[r²SCAN] CsRbNa2SeS (Amm2): mh* (harmonic average over directions) = 1.319 m_0, ΔE vs. Imm2 order = -1.087 meV atom⁻¹
[PBEsol] Sn3CdS4 (Pm-3m): Poisson's ratio from the Hill-averaged bulk and shear moduli = 0.309, longitudinal sound velocity vl (polycrystalline) = 4.326 km/s, speed of sound (shear waves, polycrystal) = 2.273 km/s, Debye temperature from elastic constants = 267.5 K
[r²SCAN] LaPt3 (Pm-3m): compression modulus = 157 GPa
[PBEsol+SOC] CoAg6Al (P4/mmm), (001) biaxial strain, ε = +2.25%: N(E) within ~0.4 eV of EF = 0.613 states/eV per atom, highest spin magnetic moment among all atomic sites = 1.663 μB, highest atom-resolved orbital moment mL in absolute value = 0.163 μB
[MS2] CaIn2S4 (I422): calculated band-gap energy = 2.53 eV [lab value: CaIn2S4 (Fd-3m): optical gap 2.03 eV (powder, direct, hydrothermal microspheres, UV-Vis DRS Tauc plot)]
[PBEsol] HgZnSeTe (Pmn2_1), under uniaxial strain of -1% in the [100] direction: V/N = 27.9 Å³ per atom
[PET-OMat-S (machine-learned potential)] Lu5Ru4In (P4/mmm): ΔHf = -0.49 eV/atom
[r2SCAN+D4] C4S6 (P2_1/c), under an applied pressure of 1.5 GPa (remark: doubtful): mh* (harmonic average over directions) = 1.623 m_0
[MACE-MPA-0 (machine-learned potential)] ErSc2Ga4 (I4/mmm): frequency of the lowest Γ-point optical mode (negative values denote imaginary frequencies) = -35.01 cm^-1
[PBEsol] URh2Si2 (I4/mmm), (110) biaxial strain, ε = +1.2%: out-of-plane strain normal to (110) = -0.518 %
[MACE-MPA-0 (machine-learned potential)] TiWRu3Co3 (P-4m2), (100) biaxial strain, ε = +1%: total energy per atom referenced to zero strain = 2.390 meV atom⁻¹, average in-plane stress (σxx + σyy)/2 (tensile > 0) = 2.864 GPa
[revTPSS] Al2BiSbO8 (Immm): calculated band-gap energy = 0.65 eV
[MS2] VMoP2 (P-6m2) (remark: doubtful: it includes the strain energy of another functional's geometry): ΔE vs. P63/mmc order = 34.27 meV atom⁻¹
[LDA] TaPtS4 (P2/m): N(E) within ~0.2 eV of EF = 0.550 states/eV per atom
[PBEsol] Mo2TiZr2N5 (R3m): N(E) within ~0.2 eV of EF = 0.498 states/eV per atom
[r²SCAN] CsRbAgBi (Amm2): mh* (harmonic average over directions) = 2.917 m_0, Hill-averaged shear modulus GH = 5.23 GPa, Young's modulus (Voigt–Reuss–Hill average) = 13.98 GPa, total-energy difference E − E_P21/m = 10.27 meV atom⁻¹, Poisson's ratio from the Hill-averaged bulk and shear moduli = 0.336
[PET-OMat-S (machine-learned potential)] InAl5P3Sb3 (P3m1), (0001) biaxial strain, ε = -1.6%: V/N = 25.5 Å³ per atom
[HSE06] RuCoCu2Al6 (P3m1): ΔHf = -0.40 eV/atom
[LDA] Ag2MnSiS4 (I-42m), spins 120° spiral: calculated band-gap energy = 0.72 eV
[SevenNet-0 (machine-learned potential)] TiMo3 (R-3m), (11-20) biaxial strain, ε = +1.5%: total energy per atom referenced to zero strain = 3.389 meV atom⁻¹, average in-plane stress (σxx + σyy)/2 (tensile > 0) = 2.321 GPa
[r²SCAN] MnCo2Ge (Fm-3m), (001) biaxial strain, ε = +1.6%: N(E) within ~0.2 eV of EF = 0.336 states/eV per atom, mean Fermi velocity ⟨vF⟩ = 5.234 10⁵ m/s, spin polarization P close to the Fermi level = 72.37 %, highest spin magnetic moment among all atomic sites = 3.281 μB, total energy per atom referenced to zero strain = 5.054 meV atom⁻¹, average in-plane stress (σxx + σyy)/2 (tensile > 0) = 4.454 GPa [lab value: unstrained MnCo2Ge (Fm-3m): ordered moment 3.25 μB (for Mn, XMCD)]
[LDA] Zr4CrN5 (R-3m): N(E) within ~0.2 eV of EF = 0.325 states/eV per atom, spin polarization P close to the Fermi level = -14.97 %, highest spin magnetic moment among all atomic sites = 1.805 μB
[PBEsol] ScSbSe3, 2D sheet, +1.6% equibiaxial in-plane strain (remark: doubtful): electron affinity (EA) = 5.21 eV
[r²SCAN] CaMgPH (R-3m), (0001) biaxial strain, ε = +2%: mh* (harmonic average over directions) = 0.447 m_0, total energy per atom referenced to zero strain = 5.795 meV atom⁻¹, average in-plane stress (σxx + σyy)/2 (tensile > 0) = 2.519 GPa